Q: What does DFT (r2SCAN) give for tetragonal AgGa2AsSe2 (I-4m2, #119)?
A: The average volume per atom is 24.2 Å^3/atom.

Task: estimate the hybrid DFT (HSE06) result for cubic Mg6Bi2N (Fm-3m, #225).
Answer: average volume per atom 20.4 Å^3/atom

Task: estimate the DFT (r2SCAN) result for trigonal Ba4SrTa4O15 (P-3m1, #164).
Answer: average volume per atom 14.3 Å^3/atom

Task: estimate the hybrid DFT (HSE06) result for orthorhombic Ti4Cu5Ag (Cmmm, #65).
Answer: average volume per atom 14.6 Å^3/atom

Q: What does DFT (r2SCAN) give for Ga6Al2PNAs6 (Amm2)?
A: The average volume per atom is 20.6 Å^3/atom.

Q: What does rev-vdW-DF2 give for monoclinic WSnS4 (C2/m, #12)?
A: The average volume per atom is 20.9 Å^3/atom.

Task: estimate the DFT (r2SCAN) result for tetragonal LaScP (I4/mmm, #139).
Answer: average volume per atom 23.7 Å^3/atom

Task: estimate the DFT (PBEsol) result for tetragonal La4Ag3Au (P4/mmm, #123).
Answer: average volume per atom 26.2 Å^3/atom

Task: estimate the DFT (PBEsol) result for orthorhombic Ag12In3Au (Fmm2, #42).
Answer: average volume per atom 17.4 Å^3/atom

Task: estimate the r2SCAN+rVV10 result for monoclinic ordered Sn0.5Ge0.5SSe (P21/m, #11).
Answer: average volume per atom 23.0 Å^3/atom

Q: What does DFT (PBEsol) give for rhombohedral ordered In0.6Ga0.4P0.4Sb0.6 (R3m, #160)?
A: The average volume per atom is 28.5 Å^3/atom.

Task: estimate the DFT (PBEsol) result for trigonal Nb4V2Mo3 (P-3m1, #164).
Answer: average volume per atom 15.7 Å^3/atom

Q: What does DFT (r2SCAN) give for orthorhombic ordered Mg0.5Hg0.5Se (Pmn21, #31)?
A: The average volume per atom is 27.8 Å^3/atom.

Q: What does rVV10 give for rhombohedral ScSiSe3 (R-3, #148)?
A: The average volume per atom is 24.8 Å^3/atom.

Q: What does DFT (PBEsol) give for monoclinic ordered In0.8Ga0.2P0.4As0.6 (C2, #5)?
A: The average volume per atom is 25.8 Å^3/atom.

Q: What does PET-OMat-S (machine-learned potential) give for CsKSr2Bi2 (P4mm)?
A: The average volume per atom is 49.4 Å^3/atom.

Q: What does r2SCAN+rVV10 give for tetragonal CoNiAu2Sn8 (I4/mmm, #139)?
A: The average volume per atom is 22.1 Å^3/atom.

Task: estimate the hybrid DFT (HSE06) result for monoclinic InAlGa3BP6 (Cm, #8).
Answer: average volume per atom 19.6 Å^3/atom

Task: estimate the PET-OMAD-S (machine-learned potential) result for wakefieldite (YVO4).
Answer: average volume per atom 13.1 Å^3/atom
Experimentally, it has a volume of 13.28 Å³/atom (diffraction).

Task: estimate the PET-OMat-S (machine-learned potential) result for MnAg8 (I4/mmm).
Answer: average volume per atom 17.6 Å^3/atom

Task: estimate the DFT (r2SCAN) result for tetragonal Mg4RhAg3 (P4/mmm, #123).
Answer: average volume per atom 17.1 Å^3/atom

Q: What does EAM (force field) give for tetragonal Mg5Pt3 (I4/mcm, #140) (remark: doubtful: it relaxed to a cell whose proportions differ from the given one's by over 8%)?
A: The average volume per atom is 18.8 Å^3/atom.

Task: estimate the PET-OMAD-S (machine-learned potential) result for La2Y2Al3Ga (P-4m2).
Answer: average volume per atom 24.2 Å^3/atom

Task: estimate the MACE-MPA-0 (machine-learned potential) result for BaSr7Pd2Au6 (Fmm2).
Answer: average volume per atom 30.3 Å^3/atom

Task: estimate the DFT (PBEsol) result for orthorhombic AgTaSe3 (Cmcm, #63).
Answer: average volume per atom 20.5 Å^3/atom

Task: estimate the SevenNet-l3i5 (machine-learned potential) result for monoclinic PdNi4 (C2/m, #12).
Answer: average volume per atom 11.9 Å^3/atom

Task: estimate the PET-MAD-S 1.6 (machine-learned potential) result for trigonal ordered MgS0.5Te0.5 (P3m1, #156).
Answer: average volume per atom 27.8 Å^3/atom

Task: estimate the DFT (PBEsol) result for triclinic V2O5 (P-1, #2) (remark: doubtful: it relaxed to a cell whose proportions differ from the given one's by over 8%).
Answer: average volume per atom 12.7 Å^3/atom
When V2O5 (Pmmn) is measured, the volume is 12.65 Å³/atom (diffraction).

Q: What does MACE-MPA-0 (machine-learned potential) give for orthorhombic Ba3Au3Ag2 (Cmcm, #63)?
A: The average volume per atom is 31.6 Å^3/atom.

Q: What does r2SCAN+rVV10 give for monoclinic Cu2Ru3O8 (C2/m, #12)?
A: The average volume per atom is 10.6 Å^3/atom.

Q: What does PET-OMat-S (machine-learned potential) give for Fe13CoIr2 (P4/mmm)?
A: The average volume per atom is 12.1 Å^3/atom.

Task: estimate the GFN1-xTB (tight binding) result for monoclinic Nb3PS6 (P21/m, #11).
Answer: average volume per atom 16.4 Å^3/atom